Computed values

orthorhombic CSi [Imm2, orthorhombic] (+1.6% biaxial strain in the (100) plane) was studied in GGA-PBEsol, where its atomic volume equals 11.1 Å3/atom. In experiments on unstrained CSi (51-layer polytype, R3m), the volume is 10.34 Å³/atom (diffraction).
orthorhombic Cu₂GePt₃ [Cmmm, orthorhombic] was studied in GGA-PBEsol, where its enthalpy of formation equals -0.29 eV atom⁻¹.
Within PET-MAD-S 1.6 (machine-learned potential), tetragonal Ca₂SiTe₄ [I4̄2m, tetragonal] is found to have a lowest ω_opt(Γ) (< 0 if imaginary) of 11.17 1/cm.
rhombohedral Ge₂MnSe₄ [R3̄m, rhombohedral] (at 1 GPa) was studied in HSE12s, where its calculated band gap equals 0.00 eV.
Within LC-ωPBE, orthorhombic Ag₂HgSe₄Si [Pmn2₁, orthorhombic] is found to have a calculated minimum direct band gap of 5.698 eV.
Within DD-r2SCANH, Li2TiF6 [P-31m] (+1.12% shear strain between [0001] and [1-100]) is found to have a calculated band gap of 9.92 eV.
Within GGA-PBEsol, tetragonal CuLa₂ [I4/mcm, tetragonal] is found to have an in-plane ρλ product of 13.42 10⁻¹⁶ Ω m², a Hill-averaged Poisson ratio of 0.437, an aggregate compressional wave velocity VP of 2.547 km/s, an aggregate shear-wave velocity VS of 0.853 km/s and a Debye temperature derived from elastic moduli of 96.87 K.
hexagonal CdSSeZn [P6̄m2, hexagonal] was studied in rev-vdW-DF2 (remark: without LO-TO splitting), where its highest optical phonon frequency at Γ equals 246 1/cm.